DFT results

r2SCAN+rVV10 predicts that Eu2TeBr2 in R-3m, no. 166 has a monolayer ionization energy of 4.00 eV, an electron affinity of an isolated layer of 3.46 eV, a single-layer total magnetization of 14 μB per formula unit, a layer height h from lowest to highest nucleus of 6.95 Å, a strain ε of the layer when freed from the bulk of -0.2 % and a bulk interlayer spacing of 9.88 Å.

r2SCAN gives the (1 0 0) surface plane of tetragonal triiron boride in I-4, no. 82 (Fe termination above B) a magnetic moment within the atomic spheres of the uppermost Fe atoms of 2.60 Bohr magnetons.

r2SCAN gives S on O's site next to interstitial K in alpha-quartz SiO2 in P3221 (remark: S_O–K_i(+1) is lower with its parts further apart; the host may rearrange around S_O–K_i(-1)) a (−/+) level relative to the valence band maximum of 5.42 eV.

r2SCAN predicts that the (11-20) surface plane of SrPdWO6 in P312, no. 149 (O termination above O, from the bulk band edges) has an EA of 5.09 eV.

r2SCAN with HSE06 band edges predicts that a v_Mg center in Mg6TiO8 in Fm-3m, no. 225 (under the most favorable growth conditions for the defect) has a formation energy for E_F in the middle of the band gap of 1.22 eV.

HSE06 on a learned potential's paths predicts that vacancy-mediated O self-diffusion in Mg2TiO4 (magnesium orthotitanate) in P4122, no. 91 (ion charge: -2, path: the easiest) has a migration energy of 0.78 eV.

HSE06 predicts that Li on Sr's site in SrAu2SnSe4 in I222 has an acceptor ionization energy (−/0) of 0.04 eV and a (−/0) level's depth below the conduction band minimum of 1.27 eV.

HSE06 predicts that a chemically disordered alloy of Cu2CdSnTe3.6Se0.4 in I-42m, no. 121 has a gap from the valence-band maximum to the conduction-band edge at zone-boundary k = (0.5, 0.5, 0) of 0.73 eV.

r2SCAN gives YbCu in Pnma a V/N of 21.5 A^3/atom. When YbCu (Pnma) is measured, the volume is 23.21 Å³/atom (diffraction).

r2SCAN+rVV10 predicts that the (0 1 0) surface plane of SnGeTe2 in Pm, no. 6 (a half layer of SnTe termination above GeTe, from the bulk band edges) has an EA of 4.01 eV.

r2SCAN gives a v_Ca^× center in CaMoB3 in P21/m, no. 11 (calcium chemical potential at its upper limit) a ΔE_f of 2.22 eV.

r2SCAN with HSE06 band edges predicts that a La_Ba center in Ba3Bi2(PO4)4 in C2/c, no. 15 (Wyckoff position 4e at (0, 0.05, 0.25)) has a (0/+) level relative to the valence band maximum of 3.88 eV and a donor ionization energy (0/+) of 1.65 eV.

r2SCAN predicts that the (1 1 0) surface plane of Zr3Sb in I-4, no. 82 (Zr termination above Zr and ZrSb) has an isotropic part of the surface stress tensor (positive for tension) of 0.2 N/m.

r2SCAN gives the (10-10) surface plane of PdPt3Cu2 in P-3m1, no. 164 (Pt (out of PtCu) termination above Cu (out of PtCu) and PdPt) a surface energy σ of 1.94 J m-2.

r2SCAN gives the (0 1 0) surface plane of NaLa2IrO6 in P21/c, no. 14 (O termination above O and La, from the bulk band edges) an EA of 4.32 eV.

r2SCAN+U predicts that a v_O^× center in Ca3ZnCoO6 in C2/c, no. 15 (at (0.13, 0.09, 0.92), Wyckoff 8f, μ_O at the O-rich limit) has a change in net magnetic moment of 2 Bohr magnetons.

r2SCAN+U predicts that the (1 1 0) surface plane of LiLa4NiO8 in Cmmm, no. 65 (a half layer of Li termination above La, from the bulk band edges) has a valence band maximum below the vacuum level of 3.77 eV.

r2SCAN with HSE06 band edges predicts that interstitial H in Ba2ZrTiO6 in Fm-3m (in the growth that favours it most) (remark: further charges may be stable) has a formation energy (charge +1, Fermi level at VBM) of -1.37 eV, a formation energy (charge 0, Fermi level at VBM) of 2.34 eV and a formation energy (charge -1, Fermi level at VBM) of 6.69 eV.

r2SCAN gives a chemically disordered alloy of CuAl0.25Fe0.75S2 in I-42d, no. 122 a formation energy per atom of -0.64 eV per atom.

r2SCAN+rVV10 gives the (1 0 2) surface plane of Ba3BAsS7 in Pnma, no. 62 (2 S termination above Ba2S2) a calculated surface gap of 0.47 eV.

r2SCAN predicts that the (0 0 1) surface plane of SrGa2As2 in P2/m, no. 10 (Ga termination above As, from the bulk band edges) has a valence band maximum below the vacuum level of 3.83 eV.

r2SCAN+rVV10 with HSE06 band edges predicts that interstitial vanadium in shcherbinaite (vanadium pentoxide) (under the most favorable growth conditions for the defect) (remark: further charges may be stable) has a formation energy (charge +5, Fermi level at VBM) of -7.52 eV, a formation energy (charge +4, Fermi level at VBM) of -6.65 eV and a formation energy (charge +3, Fermi level at VBM) of -5.29 eV.

HSE06 predicts that the (001) surface of Ag2NiGaF7 in Imma (ending in F over 2 F, from the bulk band edges) has a valence band maximum below the vacuum level of 7.90 eV.

r2SCAN with HSE06 band edges predicts that an Er_Si center in zincblende GeSi in F-43m, no. 216 (under the most favorable growth conditions for the defect) has a formation energy for E_F in the middle of the band gap of 3.59 eV.

r2SCAN+rVV10 with HSE06 band edges predicts that Se vacancy in Ag3AsSe4 in Pmn21 (site 4b at 0.24 0.63 0.5, in the growth that favours it most) (remark: further charges may be stable; From another starting structure this defect rearranged the whole cell, so a lower form exists, its energies are upper limits, and its levels may be wrong) has a formation energy for E_F in the middle of the band gap of 0.91 eV.

r2SCAN with HSE06 band edges gives a F_S center in CuNiSbS3 in P212121, no. 19 (4a site at x = 0.21, y = 0.13, z = 0.91, growth conditions giving the lowest defect formation energy) a formation energy for E_F in the middle of the band gap of 1.21 eV.

r2SCAN+rVV10 with HSE06 band edges predicts that a H_i center in CsTbZnSe3 in Cmcm, no. 63 has a ZPL energy for electron capture by the 0 charge state of 1.74 eV, a relaxation energy for electron capture in charge state 0 of 1.48 eV, a mean energy of the phonons coupled to electron capture by a center of charge 0 of 47 meV and a classical CC-diagram barrier to nonradiative electron trapping by a defect of charge 0 of 0.01 eV.

r2SCAN gives the (0001) surface plane of Zr3Ti2Ga3 in P63/mcm, no. 193 (a half layer of Ti termination above Zr3Ga3) a surface energy σ of 1.83 J m-2.

r2SCAN with HSE06 band edges predicts that Cu on In's site in CuIn2PS2 in I-4m2 (remark: further charges may be stable) has a number of unpaired electrons in the -1 charge state of 1 and a number of unpaired electrons in the -2 charge state of 0.00.

r2SCAN+rVV10 with HSE06 band edges predicts that Se on S's site in Bi2Se2S in R3m (remark: further charges may be stable; Its formation energy is below zero at every Fermi level, so either the crystal takes up this defect in bulk, or a competing phase that would limit it isn't listed) has a ZPL energy for electron capture by the +4 charge state of 0.58 eV, a relaxation energy for electron capture in charge state +4 of 0.46 eV, a mean energy of the phonons coupled to electron capture by a center of charge +4 of 18 meV, a S (Huang–Rhys, lower bound) for e⁻ capture at q = +4 of 25.0 and a classical CC-diagram barrier to nonradiative electron trapping by a defect of charge +4 of 0.01 eV.

r2SCAN with HSE06 band edges predicts that C on O's site in MgSO4 in Cmcm (site 8f at 0 0.25 0.06) has a PL FWHM (300 K, electron capture, initial charge +1) of 0.89 eV.

r2SCAN gives the (0001) surface plane of Hf6CN2 in P-31m, no. 162 (3 Hf termination above CN2) a surface energy σ of 2.18 J m-2.